Compound, Symmetry, System, Functional, Result, experimental value
β-FeSe, P4/nmm, -, PBE+U, lattice parameter a 4.257 angstrom; c-axis length 6.086 angstrom, "a = 3.775, c = 5.512 Å (PbO type, tetragonal, X-ray powder diffraction)"
La2O2Te, I4/mmm, on the r2SCAN structure, QSGW with the vertex, calculated minimum direct band gap 3.77 eV, -
tetragonal FeGa₃, P4₂/mnm, -, "PET-OMATPES (a learned potential that was trained on r²SCAN), at its own relaxed structure and not DFT's", volume per atom 15.5 Å³ per atom, volume = 16.12 Å³/atom (diffraction)
C15 ZrMo2, Fd-3m, -, MS2, single-crystal elastic constant C33 268 GPa; single-crystal elastic constant C44 68.0 GPa; single-crystal elastic constant C66 68.0 GPa, -